{"compound": "CoCuMg2O6", "space_group": "R3", "method": "optPBE-vdW", "magnetic moment [Bohr magnetons per atom]": 0.2}
{"compound": "Cu3Nb2", "space_group": "I4/mmm", "method": "PBEsol", "heat of formation [eV/atom]": 0.2}
{"compound": "Cd2La5Sn", "space_group": "I4/mcm", "system": "(001) in-plane biaxial strain of -2.4%", "method": "PBEsol", "electronic DOS in a window of about ±0.4 eV centered on the Fermi energy [states/eV per atom]": 1.318, "energy relative to the unstrained structure [meV atom⁻¹]": 7.117, "mean in-plane stress σ∥ (positive = tensile) [GPa]": -1.557}
{"compound": "Hf7Mn2", "space_group": "C2/m", "method": "PBEsol", "calculated bandgap energy [eV]": 0.0}
{"compound": "Au2Mo2O7", "space_group": "P-1", "system": "on the lattice of Ag2Mo2O7", "method": "PBE0-1/3", "remark": "doubtful: a control may not isolate what it is meant to, or may not be quite as described", "calculated bandgap energy [eV]": 3.7}
{"compound": "F4INO", "space_group": "I4cm", "system": "at 1 GPa", "method": "HSE06+D3", "a [Å]": 6.286, "unit-cell parameter c [Å]": 11.02, "ρ [g/cc]": 3.551, "average nearest-neighbor distance [Å]": 1.744, "mean distance d_avg of the 4 nearest atoms from the I site [Å]": 2.018}
{"compound": "CrLaS3", "space_group": "R-3", "method": "HSE06", "magnetic moment [Bohr magnetons per atom]": 0.0}
{"compound": "BaGa2YZn2", "space_group": "P-3m1", "method": "LDA", "remark": "doubtful: it includes the strain energy of another functional's geometry", "heat of formation [eV/atom]": -0.5}
{"compound": "GaMoTi4", "space_group": "P4/mcc", "method": "PBEsol", "calculated bandgap energy [eV]": 0.0}
{"compound": "GeMnNi", "space_group": "P6_3/mmc", "system": "spin-parallel state", "method": "HSE06", "calculated bandgap energy [eV]": 0.0}
{"compound": "Ca2Rh3Zn", "space_group": "R-3m", "system": "+2% [0001] uniaxial strain, lateral dimensions fixed", "method": "SOGGA", "electronic DOS in a window of about ±0.2 eV centered on the Fermi energy [states/eV per atom]": 0.977, "energy relative to the unstrained structure [meV atom⁻¹]": 3.943, "applied uniaxial stress (σ > 0 for tension) [GPa]": 3.761}
{"compound": "O9Pb3Ti2Zr", "space_group": "Cmmm", "system": "at 6 GPa", "method": "PBEsol", "electron band mass [m_e]": 0.67}
{"compound": "Ru2Sn2Sr", "space_group": "I4/mmm", "method": "PBEsol", "heat of formation [eV/atom]": -0.2}
{"compound": "I6RbTa", "space_group": "R-3m", "method": "LDA", "remark": "doubtful: the result may owe much to the strain of another method's geometry", "hole conductivity effective mass (directional harmonic mean) [m_e]": 1.411}
{"compound": "Ir6InAl", "space_group": "P4/mmm", "method": "HSE12s", "calculated bandgap energy [eV]": 0.0}
{"compound": "H2OSe", "space_group": "Pca2_1", "method": "HSE06+D3", "volume per atom [Å^3/atom]": 13}
{"compound": "LaInOSe2", "space_group": "Aem2", "method": "HSE06", "calculated lowest direct bandgap [eV]": 1.713}
{"compound": "pyrite-type GeN2", "system": "-3% [111] uniaxial strain, lateral dimensions fixed", "method": "PET-MAD-S 1.6 (machine-learned potential)", "energy relative to the unstrained structure [meV atom⁻¹]": 13.75, "applied uniaxial stress (σ > 0 for tension) [GPa]": -17.47}
{"compound": "AgBiCa", "space_group": "P-6m2", "system": "fixed CaAgSb cell", "method": "r2SCAN", "average nearest-neighbor distance [Å]": 2.917, "mean distance d_avg of the 3 nearest atoms from the Bi site [Å]": 2.748}
{"compound": "F3NS", "space_group": "Pnma", "method": "B1WC", "calculated lowest direct bandgap [eV]": 5.935}
{"compound": "rock-salt tin selenide", "system": "(111) in-plane biaxial strain of +1.5%", "method": "rMS-RPBEl", "volume per atom [Å^3/atom]": 28, "observed": "unstrained SnSe (Fm-3m): volume 27.27 Å³/atom (diffraction)"}
{"compound": "C4H5N3O2", "space_group": "P1", "system": "at 4 GPa", "method": "r2SCAN+D3(BJ)", "volume per atom [Å^3/atom]": 8, "observed": "C4H5N3O2 (P1) at ambient pressure: volume 9.69 Å³/atom (105 K, diffraction)"}
{"compound": "CoFeIP", "system": "2D sheet, +3% in-plane biaxial strain", "method": "r2SCAN", "calculated bandgap energy [eV]": 0.0}
{"compound": "BaRb2Se4Sn2", "space_group": "C2/m", "method": "r2SCAN", "volume per atom [Å^3/atom]": 35}